Simulation summary

TaAsS (P21/c)
functional: HSE
density of states within about 0.4 eV of the Fermi level: 0.421 states/eV per atom

ordered In0.4Al0.6As0.4Sb0.6 (R3m), (0001) in-plane biaxial strain of -4.5%
functional: optB86b-vdW
volume: 27.6 Å³ per atom

K2CsOBr (P4/mmm)
functional: GAM
energy of formation: -1.19 eV per atom

Sn2HfSe6 (R-3), ε_[11-20] = +1.2%, uniaxial
functional: HSE06+D3(BJ)
calculated smallest direct gap: 1.094 eV
energy relative to the unstrained cell: 1.050 meV/atom
uniaxial stress, positive in tension: 1.122 GPa

ZnMgCdSSe2 (Cc), ε_[010] = +0.75%, uniaxial
functional: LDA+U
calculated band gap: 1.46 eV

ZnZrMg (P4/nmm), (001) in-plane biaxial strain of +2.4%
functional: PET-MAD-S 1.6 (machine-learned potential)
remark: without LO-TO splitting
top optical phonon: 253 cm⁻¹

potassium azide (KN3) (R-3m)
functional: r²SCAN
volume: 20.3 Å³ per atom
expt.: KN3 (I4/mcm): volume = 16.62 Å³/atom (diffraction)

Bi4SOSe2Cl4 (Cm)
functional: HSE06+D3(BJ)
remark: doubtful: the cell and its end members may not have kept one structure
energy of mixing from Bi2SSeCl2 and Bi2OSeCl2 in the P3m1 structure: -5.218 meV/atom

Sb6S2Se2Te5 (C2/m)
functional: r2SCAN+D3(BJ)
energy of formation: -0.19 eV per atom

SnZr2Pb3O9 (P3m1)
functional: M06-SX
calculated smallest direct gap: 4.484 eV

ordered Ba0.5Ca0.5WS4 (I-4)
functional: r²SCAN
hole mass (harmonic mean over directions): 1.563 m_e
highest zone-centre vibration of the computed cell: 482.5 cm⁻¹

MoW4Nb (C2/m), ε_[010] = +3%, uniaxial
functional: r²SCAN
remark: without LO-TO splitting
top optical phonon: 271 cm⁻¹